IrRb₄O₄ (space group C2/m), (010) surface, 6.5 Å thick by r²SCAN (remark: doubtful: two programs disagree under PBEsol) => largest spin moment on one atom 1.328 μB
GaMnMg₂N₄ (space group Pmn2₁) by SCAN => largest spin moment on one atom 1.790 μB
IrLi₂Na₂O₄ (space group C2/m) by r²SCAN => largest spin moment on one atom 0.538 μB
Al₂MgO₄ spinel (space group Fd3̄m), substitutional molybdenum impurity at the aluminum site (Mo_Al), 1 of 16 replaced by BLYP (remark: doubtful: differences from other cells or methods may come from unequal k-meshes, smearings or other settings) => largest spin moment on one atom 2.335 μB
Cu3Nb2O8 (space group P-1) by TASK (remark: not the ground state) => largest spin moment on one atom 0.656 μB; vs experimental value: ordered moment = 0.89 μB (triclinic, polar helicoidal magnetic phase, powder, for Cu, 1.6 K)
PbFeO₃ (space group R3̄), freestanding sheet, 2-layer stack by r²SCAN+rVV10 => largest spin moment on one atom 4.005 μB
VPt4S3Se7 (space group Cm), sheet, 1 layer by r²SCAN => largest spin moment on one atom 1.341 μB
OsRb₂F₆ (space group Fm3̄m), (110) surface, 12.2 Å thick by r²SCAN+D3(BJ)-ATM => largest spin moment on one atom 1.192 μB
Cu6MnWSe8 (space group P-4m2) by vdW-DF2 => largest spin moment on one atom 2.940 μB
MnBaO₃ (space group R3m) by PBEsol => largest spin moment on one atom 2.349 μB; vs experimental value: MnBaO3 (P63/mmc): ordered moment = 1.31 μB (for Mn, 1.7 K, neutron powder diffraction)
Ca2NiWO6 (space group P21/c), (010) surface, 11.0 Å film by PBEsol => largest spin moment on one atom 1.535 μB
UNCl (space group P4/nmm) by PBEsol+U+SOC => largest spin moment on one atom 1.408 μB, largest orbital moment on one atom, in size 1.319 μB
VTiSrO₅ (space group C2/c), neutral oxygen vacancy (Vac_O) (site 3 of 3), 32-atom supercell by HSE06 (remark: doubtful: differences from other cells or methods may come from unequal k-meshes, smearings or other settings) => largest spin moment on one atom 1.442 μB
La3Ti2N6, (101) film, about 8 Å thick (on the ordered crystal's own axes), with Cr for the outermost Ti by r²SCAN => largest spin moment on one atom 1.315 μB
Sn₃FeCa (space group I4mm), (100) surface, 7.1 Å thick by r²SCAN (remark: doubtful: the cells may differ in a second way, such as a distortion that only some of them made, so their differences needn't come from the stated change) => largest spin moment on one atom 2.698 μB
AgV₂O₆ (space group P1̄), (100) surface, 13.8 Å thick by r²SCAN => largest spin moment on one atom 0.460 μB
Li₃SbNi₂O₆ (space group C2/m) by r²SCAN+SOC => largest spin moment on one atom 1.638 μB, largest orbital moment on one atom, in size 0.078 μB; vs experimental value: ordered moment = 1.62 μB (for Ni, low-temperature neutron powder diffraction)
beta-Co₂As₂O₇, (110) surface, 5.0 Å thick by HLE16 => largest spin moment on one atom 2.593 μB
AlInScN₃ (space group P3m1), neutral nitrogen vacancy (V_N) (next to 3 In and 1 Sc), 48-atom supercell by r²SCAN => largest spin moment on one atom 0.087 μB
CuBa₂P₂O₈ (space group C2/m), (001) surface, 6.6 Å thick by HISS (remark: not the ground state) => largest spin moment on one atom 0.797 μB
UAs (space group Fm-3m), (001) surface, 14.2 Å film by PBEsol => largest spin moment on one atom 2.004 μB
MnPtSe4 (space group C2/m), sheet, 2 layers by PBEsol+SOC (remark: not the ground state) => largest spin moment on one atom 3.015 μB, largest orbital moment on one atom, in size 0.030 μB
Rb2CuCl2Br2 (space group Cmce), (001) surface, 10.7 Å film by r²SCAN => largest spin moment on one atom 0.522 μB
MoTa₄S₁₀ (space group R3m), substitutional vanadium impurity at the tantalum site (site 4 of 4), with 8.33% vanadium by HSE06+D3(BJ) => largest spin moment on one atom 1.732 μB